| Formula | Space group | measured | Theory | Average volume per atom [Å³ per atom] |
|---|---|---|---|---|
| Mn5Si3-type Zr5Si3 | P63/mcm | volume 18.71 Å³/atom (diffraction) | DFT-PBE | 19 |